{"formula": "PtNi5", "sg": "P-3m1", "xc": "GGA-PBEsol", "electronic DOS in a window of about ±0.2 eV centered on the Fermi energy [states/eV per atom]": 1.639, "near-EF spin polarization [%]": -77.17, "max. atomic spin moment ms [Bohr magnetons]": 0.673}
{"formula": "AlAs2Ga", "sg": "#115", "xc": "AM05", "volume per atom [Å3/atom]": 23}
{"formula": "C2NbSc", "sg": "#166", "xc": "GGA-PBEsol", "volume per atom [Å3/atom]": 11}
{"formula": "Al6NbTi", "sg": "#65", "case": "-1% strain applied along the [100] axis", "xc": "GGA-PBE", "cell parameter a [Å]": 5.386, "b-axis length [Å]": 8.660, "length of lattice vector c [Å]": 5.443, "ρ [g/cm3]": 3.960, "⟨dNN⟩ [Å]": 2.693, "shortest bond length from Nb to its first coordination sphere [Å]": 2.693}
{"formula": "Al2Ga2O8Sn", "sg": "#12", "case": "+2% strain applied along the [001] axis", "xc": "PET-OMAD-S (machine-learned potential)", "strain energy per atom [meV atom⁻¹]": 3.179, "stress along the uniaxial loading direction (positive for tension) [GPa]": 4.326}
{"formula": "AlAs6GaIn4", "sg": "#156", "xc": "GGA-PBEsol", "remark": "without LO-TO splitting", "maximum zone-center phonon frequency (no LO-TO splitting) [cm⁻¹]": 349}
{"formula": "Al4Co6NbTa", "sg": "#25", "xc": "GGA-PBE", "net spin moment [μ_B/atom]": 0.3}
{"formula": "thortveitite-type calcium pyroarsenate", "xc": "GGA-PBEsol", "volume per atom [Å3/atom]": 14}
{"formula": "HgSe2", "sg": "#205", "xc": "WC", "electronic DOS in a window of about ±0.4 eV centered on the Fermi energy [states/eV per atom]": 0.174}
{"formula": "Ga3InMg2O8", "sg": "#166", "case": "+0.8% biaxial strain parallel to (0001)", "xc": "GGA-PBEsol", "me* [m_0]": 0.27}
{"formula": "MgNa2Se2", "sg": "#72", "case": "-1.2% strain applied along the [001] axis", "xc": "LDA", "calculated minimum direct energy gap [eV]": 2.093}
{"formula": "GaBP2", "sg": "P3m1", "case": "+2% uniaxial strain along [0001], other dimensions held", "xc": "PET-MAD-S 1.6 (machine-learned potential)", "minimum optical phonon frequency ω_min at the Γ point (imaginary modes negative) [cm⁻¹]": 139.5}
{"formula": "FeO4", "sg": "#15", "xc": "HSE06", "calculated energy band gap [eV]": 1.6}
{"formula": "ZrPtSe2Te2", "case": "sheet", "xc": "LDA", "remark": "doubtful", "valence band maximum below the vacuum level [eV]": 5.0}
{"formula": "aluminum antimonide (AlSb)", "sg": "#63", "experiment": "AlSb (F-43m): formation enthalpy -50.4 kJ/mol (298 K)", "xc": "revTPSS", "formation energy [eV/atom]": 0.0}
{"formula": "gold diantimonide (AuSb2)", "sg": "#225", "experiment": "volume 24.57 Å³/atom (diffraction)", "xc": "r2SCAN+D4", "volume per atom [Å3/atom]": 26}